At the MACE-MPA-0 (machine-learned potential) level, MnCd2S3 (space group I-4m2) shows a compression modulus of 52 GPa. At the DFT (LDA) level, gallium sulfide (GaS) (space group P$\bar{6}$m2) ((0001) in-plane biaxial strain of +3%) shows a mean atomic volume of 21.5 Å³ per atom. When unstrained GaS (P63/mmc) is measured, the volume is 21.57 Å³/atom (diffraction).